Calculated properties

CaNi3CuB [P6/mmm]
functional: SevenNet-0 (machine-learned potential)
mean atomic volume: 13.0 Å³ per atom

MnPt3 [P4/mmm], +2.4% biaxial strain parallel to (001)
functional: DFT-PBEsol
mean atomic volume: 14.6 Å³ per atom
measured: unstrained MnPt3 (Pm-3m): volume = 14.83 Å³/atom (diffraction)

Cu2HfTe3 [C2/m], -2.4% uniaxial deformation along [100]
functional: BEEF-vdW
mean atomic volume: 25.5 Å³ per atom
measured: unstrained Cu2HfTe3 (C2/m): volume = 24.42 Å³/atom (diffraction)

InGaPAs [Cm], +3% uniaxial deformation along [001]
functional: DFT-PBEsol
mean atomic volume: 24.4 Å³ per atom

HfV2C2 [R-3m]
functional: DFT-r2SCAN
mean atomic volume: 11.6 Å³ per atom

Ni2PdIn4 [R-3m]
functional: DFT-PBEsol
mean atomic volume: 18.9 Å³ per atom

hcp Cd, 3 GPa
functional: PET-OMAD-S (machine-learned potential)
mean atomic volume: 19.9 Å³ per atom
measured: Cd (P63/mmc) at ambient pressure: volume = 21.59 Å³/atom (diffraction)

Hf3ScP4 [P3m1]
functional: PET-OMAD-S (machine-learned potential)
mean atomic volume: 17.7 Å³ per atom

SrPdAl3 [I4mm]
functional: DFT-r2SCAN
mean atomic volume: 20.9 Å³ per atom

CH3Cl3Sn [Pnma]
functional: rVV10
mean atomic volume: 19.1 Å³ per atom
measured: volume = 20.38 Å³/atom (293 K, diffraction)

Mn4Fe2GeSi [P-4m2], -1.2% biaxial strain parallel to (001)
functional: DFT-PBEsol
remark: doubtful
mean atomic volume: 10.8 Å³ per atom

rock-salt InP [Fm-3m], at 1 GPa
functional: DFT-PBEsol
mean atomic volume: 20.1 Å³ per atom
measured: InP (F-43m) at ambient pressure: volume = 25.41 Å³/atom (diffraction)